First-principles data

We ran r2SCAN meta-GGA on MoTi2Ge2Si4 (No. 21) and found that its volume is 14.3 Å³ per atom.
When neutral Va_S (site 3 of 3) in MoTa4S3Se7 (No. 160) (45-site supercell) is calculated with r2SCAN+D3(BJ), the mean outward shift of the defect site's first shell of neighbours is 0.279 Å and the largest shift of a host atom is 0.658 Å.
When zinc-blende HgS is calculated with r2SCAN meta-GGA, the theoretical gap between filled and empty levels is 0.000 eV.
When Mn substituting for Sc (site 3 of 5) in Sc12GaAl3 (P4/mmm) (1 in 24) is calculated with DFT (PBEsol), the substitution energy is 0.77 eV.
We ran PBEsol+DMFT on Cr_Sc in hexagonal delafossite CuScO2 (12.5% Cr doping) and found that its largest lasting moment of a d shell in the paramagnet is 2.949 μB and its largest instantaneous moment of a d shell is 3.081 μB.
When Ce_Sr in Cu2SrO3 (No. 65) (substituted fraction x = 1/6) is calculated with r2SCAN meta-GGA, the density of states within about 0.4 eV of the Fermi level is 0.402 states/eV per atom.
In experiments on KCl (Fm-3m), the longitudinal speed of sound is 4.09 km/s, the transverse speed of sound is 2.175 km/s (295 K, Voigt-Reuss-Hill average of measured elastic constants) and the Debye temperature is 231 K (bulk value). We ran PET-OMAD-S (machine-learned potential) on rock-salt KCl (Fm-3m) and found that its longitudinal speed of sound in a polycrystal is 3.899 km/s, its transverse speed of sound in a polycrystal is 2.194 km/s and its elastic Debye temperature is 232.9 K.
We ran SevenNet-l3i5 (machine-learned potential) on a neutral Sn vacancy (site 2 of 3) in SnGe (P-6m2) (36-atom cell, Ge-rich) (remark: doubtful: a label or description may not fit the structure that was computed) and found that its defect formation energy is 1.34 eV.
We ran r2SCAN+D3(BJ) on Se_S (site 6 of 8) in TaZrHf2S8 (No. 8) (substituted fraction x = 1/16) and found that its lattice constant a is 24.38 Å, its lattice constant b is 3.569 Å, its lattice constant c is 6.202 Å, its mean distance from the doped site to its 3 nearest neighbours is 2.644 Å and its change in volume per atom is 0.874 %.
When HfNi3Zn2 (P-3m1) is calculated with DFT (PBEsol), the bulk modulus is 169 GPa.
When the Cu2PdSc4Mg (11-20) surface (No. 166) (film thickness 7.0 Å) is calculated with DFT-LDA, the work function is 3.15 eV.
We ran r2SCAN meta-GGA on the (010) surface of MgNi2As (Cmcm) (9.6 Å film) and found that its surface energy is 1.21 J/m².
When a free-standing 2D crystal of CoTeMoO6 (No. 18) (1 monolayer) is calculated with PBEsol+SOC (remark: not the ground state), the largest spin moment on one atom is 2.585 μB and the largest orbital moment on one atom, in size is 0.154 μB.
When AlPt2 (No. 62) is calculated with DFT (PBEsol), the density of states within about 0.4 eV of the Fermi level is 0.368 states/eV per atom.
We ran r2SCAN meta-GGA on CaMgGe (P4/nmm) and found that its lattice constant a is 4.402 Å and its lattice constant c is 7.304 Å.
When a neutral V-on-Ir antisite in TiV2Ir (P42/mmc) (32-atom cell) is calculated with r2SCAN meta-GGA, the density of states within about 0.4 eV of the Fermi level is 0.855 states/eV per atom.
When neutral N_i in Zr3ScY2N6 (No. 12) (36-atom cell, μi = μi(pure element)) is calculated with r2SCAN+D3(BJ), the defect formation energy is 2.59 eV.
We ran r2SCAN+D4 on Al3GaBAs5 (No. 160) and found that its volume is 20.9 Å³ per atom.
When the (010) surface of RuAgO4 (P-1) (14.4 Å film) is calculated with r2SCAN+D3(BJ)-ATM, the work function is 5.61 eV.
When Ti4CP2N (P-3m1) is calculated with PET-OMAD-S (machine-learned potential), the shear modulus (Hill average) is 127.5 GPa, the Young's modulus (Hill average) is 313.5 GPa, the elastic constant C11 is 307.0 GPa, the elastic constant C12 is 113.5 GPa, the elastic constant C13 is 135.5 GPa and the elastic constant C33 is 368.2 GPa.
We ran DFT (PBEsol) on the (010) surface of SrS3 (Aea2) (8.1 Å film) and found that its surface energy is 0.29 J/m².
We ran DFT-LDA on the (110) surface of Mg2NiAg (P4/mmm) (15.2 Å film) (remark: doubtful: it includes the strain energy of another functional's geometry) and found that its surface energy is 1.24 J/m².
When the Sc3Sb2Te (100) surface (No. 12) (film thickness 14.5 Å) is calculated with HSE06 hybrid DFT, the theoretical band gap is 0.00 eV.
We ran TASK on W_Mo in Sn2ReMoS8 (No. 187) (substituted fraction x = 1/4) (remark: doubtful: the cells may differ in a second way, such as a distortion that only some of them made, so their differences needn't come from the stated change) and found that its density of states within about 0.4 eV of the Fermi level is 0.172 states/eV per atom.
When WMoBaO6 (No. 149) is calculated with r2SCAN meta-GGA (remark: doubtful: the cell and its end members may not have kept one structure), the energy of mixing from BaW2O6 and BaMo2O6 in the C2/m structure is 28.78 meV/atom.
When ordered Cs0.5Rb0.5CaH3 (No. 225) is calculated with HSE06 hybrid DFT, the energy of formation is -0.43 eV per atom.
When a free-standing 2D crystal of Ti2SbTe2 (No. 166) (1 monolayer) is calculated with HSEsol, the density of states within about 0.2 eV of the Fermi level is 0.427 states/eV per atom.
When Ca2Ni3O8 (C2/m) is calculated with HSE06 hybrid DFT, the volume is 11.0 Å³ per atom.
We ran HSE06 hybrid DFT on Fe_Ge (site 1 of 2) in YGe2NbO8 (No. 119) (substituted fraction x = 1/6) (remark: doubtful) and found that its theoretical widest gap near the Fermi level is 2.647 eV and its net spin moment of the cell is 4 μB.
When the (11-20) surface of NaSe (P63/mmc) (7.0 Å film) is calculated with GW (G0W0@r2SCAN), the theoretical band gap is 3.01 eV.
We ran optPBE-vdW on ordered Sr0.75Ca0.25Ag2 (No. 5) (remark: doubtful: it includes the strain energy of another functional's geometry) and found that its energy of mixing from CaAg2 and SrAg2 in the Imma structure is 4.846 meV/atom.
When the Al5W2 (100) surface (No. 127) (film thickness 13.7 Å) is calculated with EAM (force field), the surface energy is 1.33 J/m².